Computed values

Task: estimate the PET-OMAD-S (machine-learned potential) result for ScGa2 (P21/m).
Answer: volume per atom 17.8 A^3/atom
Experiment gives ScGa2 (Imma) a volume of 18.06 Å³/atom (diffraction).